1. Os [#194], at 3 GPa: DFT-PBEsol atomic volume 13.8 Å3/atom [expt.: Os (P63/mmc) at ambient pressure: volume = 13.98 Å³/atom (diffraction)]
2. LuCd intermetallic [#221], on the lattice of LuZn: DFT-PBEsol nearest-neighbor distance averaged over all atoms 2.974 Å, average of the 8 shortest interatomic distances from the Cd site 2.974 Å
3. Hf2Pd intermetallic [#139], -1% biaxial strain in the (001) plane: DFT (r2SCAN) in-plane ρ0 × λ (⊥ c) 12.09 10⁻¹⁶ Ω m², bulk resistivity × MFP, c direction 11.60 10⁻¹⁶ Ω m², strain energy 2.504 meV per atom, average in-plane stress (σxx + σyy)/2 (tensile > 0) -1.572 GPa
4. NiB [Cmcm], at 9 GPa: DFT-PBEsol electrical resistivity at 300 K 9.1 uOhm cm [expt.: NiB (Cmcm) at ambient pressure: resistivity = 50 μΩ cm (298 K)]
5. CoAl intermetallic [#123], on the lattice of TaAl: DFT (r2SCAN) (remark: doubtful) Drude plasma energy ħω_p averaged over directions 5.531 eV, basal-plane Drude plasma energy ħω_p 5.589 eV, unscreened plasma frequency along c 5.413 eV, product of resistivity and electron mean free path, averaged over directions 13.80 10⁻¹⁶ Ω m², in-plane ρ0 × λ (⊥ c) 13.19 10⁻¹⁶ Ω m², bulk resistivity × MFP, c direction 15.22 10⁻¹⁶ Ω m²
6. LaRuGa intermetallic [#129]: DFT-PBEsol mean density of states in a window of roughly ±0.2 eV centred on EF 0.467 states/eV per atom, VRH shear modulus G 22.14 GPa, aggregate Young's modulus Y (VRH) 59.71 GPa, c11 150.6 GPa, c12 67.62 GPa, c13 27.69 GPa
7. γ-TiAl, at 6 GPa: PET-OMAD-S (machine-learned potential) (remark: without LO-TO splitting) ω_max(Γ) 338 1/cm
8. famatinite-type InGa3P4 [#121], on the lattice of InAl3P4: HSE06@PBE computed min. direct gap 2.125 eV